Crystal & Space group & System & Theory & Remark & Result & measured \\
\hline
ordered In$_{0.75}$Al$_{0.25}$N & Cm & - & DFT-PBEsol & - & cell length a 12.58 Å; length of lattice vector b 3.417 Å; lattice constant c 5.938 Å & - \\
AlBN$_2$ & Cm & point defect B$_{i}^{×}$, vs. pure elements, 32 atoms/cell & PET-OMat-S (machine-learned potential) & - & formation enthalpy 2.48 eV & - \\
Ga$_5$AlN$_6$(10-10) & P31m & film thickness 4.8 Å & vdW-DF-C09 & - & IP 5.61 eV & - \\
Sc$_5$InN$_6$(100) & C2/m & film thickness 9.5 Å & DFT-PBEsol & - & surface formation energy 2.77 J m-2 & - \\
δ-AuSn & - & - & DFT-PBEsol & - & cell length a 4.326 Å; lattice constant c 5.573 Å; density 11.61 g cm⁻³; average nearest-neighbour interatomic distance 2.823 Å; shortest interatomic contact 2.787 Å & a = 4.322, c = 5.523 Å (NiAs-type hexagonal, literature experimental structure), density 11.833 g/cm³ (287.8 K, specific gravity of alloy at this composition) \\
Mo4S7Se & P3m1 & As substituting for S (site 3 of 7), 4.76% As & GFN1-xTB (tight binding) & doubtful: it relaxed to a cell whose proportions differ from the given one's by over 8% & calculated width of the largest electronic gap close to E$_F$ 0.657 eV; calculated HOMO-LUMO gap 0.000 eV & - \\
GeSiN$_2$O(100) & P2$_1$ & film thickness 4.8 Å & DFT-PBEsol & - & electron affinity (EA) 4.25 eV & - \\
Sn$_4$Ge$_2$SeTe$_5$ & P3m1 & - & PBE0 & - & calculated width of the largest electronic gap close to E$_F$ 1.110 eV; calculated HOMO-LUMO gap 1.110 eV & - \\
chalcopyrite copper aluminum disulfide & I-42d & point defect Br$_{S}$, 1/16 substitution & DFT-PBE & doubtful & net spin magnetisation per cell 0.093 μB; maximum spin magnetic moment on a single atom 0.004 μB & - \\
ordered BeSe$_{0.75}$S$_{0.25}$ & P-43m & point defect O$_{i}^{×}$, vs. pure elements, 64 atoms/cell & MACE-MPA-0 (machine-learned potential) & - & formation enthalpy -0.81 eV & - \\
PdSeS(010) & Pca2$_1$ & film thickness 11.4 Å & DFT-r2SCAN & - & electron affinity (EA) 4.44 eV & - \\
Si$_3$Ge$_2$Sn & P3m1 & at a (0001) biaxial strain of +1%, indices referred to the ordered structure's axes & DFT-PBEsol & - & cell length a 4.066 Å; lattice constant c 9.843 Å & - \\